TiMoSi2(010) surface (P21/m) (8.0 Å thick) was studied in GGA-PBE (remark: doubtful: it includes the strain energy of another functional's geometry), where its surface energy σ equals 2.09 J m⁻².
Within GGA-PBEsol, zinc blende AlP(110) surface (F-43m) (11.6 Å thick) is found to have an average nearest-neighbor distance ⟨dNN⟩ of 2.343 Å, a film thickness (nucleus to nucleus) of 10.05 Å and a minimum interatomic distance of 2.321 Å.
Within GGA-PBE, the (11-20) surface of HfSiC2 (R3m) (5.0 Å film) is found to have an ionisation energy of 3.69 eV.
In4B4N4AsP3 (P3m1) was studied in GGA-PBEsol, where its calculated VBM–CBM gap equals 0.00 eV.
Within PBE+D3(BJ), a substitutional sodium impurity at the magnesium site in β-MgCl2 (1/9 substitution) is found to have a lattice parameter a of 3.671 Å, a unit cell dimension c of 5.665 Å, a mean distance between the dopant and its 6 nearest neighbours of 2.671 Å and a ΔV/V (per-atom volumes) of 0.203 %.
AuInNI (C2) was studied in PET-MAD-S 1.6 (machine-learned potential), where its average volume per atom equals 24.4 Å3/atom.
HfThSi2O8(100) surface (I-4m2) (6.9 Å thick) was studied in r²SCAN, where its ionisation energy equals 7.32 eV.
The (11-20) surface of SrBi2O6 (P-31m) (5.6 Å film) was studied in HSE, where its calculated VBM–CBM gap equals 2.42 eV. When bulk SrBi2O6 (P-31m) is measured, the optical gap is 2.0 eV (diffuse reflectance).
Within r²SCAN, antifluorite Mg2Sn (Fm-3m) is found to have an average volume per atom of 25.8 Å3/atom. In the lab, it shows a volume of 25.80 Å³/atom (diffraction).
Within MACE-MPA-0 (machine-learned potential), LuAgSe2 (P212121) is found to have an average volume per atom of 24.3 Å3/atom.
A neutral boron vacancy in Al3BN4 (Cmc21) (simulation box of 32 atoms) was studied in r²SCAN, where its mean radial displacement of the defect's first coordination shell (positive outward) equals 0.296 Å and its maximum change in position of a host atom equals 0.355 Å.
Within PBE0, gamma-Li3BN2 is found to have a calculated largest spacing between adjacent energy levels near the Fermi level of 5.215 eV and a calculated HOMO-LUMO gap of 5.215 eV.
Within r²SCAN, ScAlO3(11-20) surface (R3c) (5.1 Å thick) is found to have a surface energy σ of 1.61 J m⁻².
The (11-20) surface of Al2CTe (R3m) (7.2 Å film) was studied in LDA, where its conduction band minimum below the vacuum level equals 3.95 eV.
Within GGA-PBE, a (110)-cut slab of NaTl (about 8 Å thick, with lanthanum in place of the outermost sodium) is found to have an average nearest-neighbor distance ⟨dNN⟩ of 3.331 Å, a distance between the outermost atomic planes of 5.562 Å and a dNN between a substituted site and the rest of the film of 3.331 Å.
Within MACE-MPA-0 (machine-learned potential), a neutral palladium vacancy in CsCl-type MgPd (32-atom cell, Mg-rich growth conditions) is found to have an E_f of 0.10 eV.